Ba7Sc6Al2O19 (P63/mmc): calculated and measured properties

Volume
- lab: 15.13 Å³/atom (diffraction)
- calculated, r2SCAN: 15.12 Å³/atom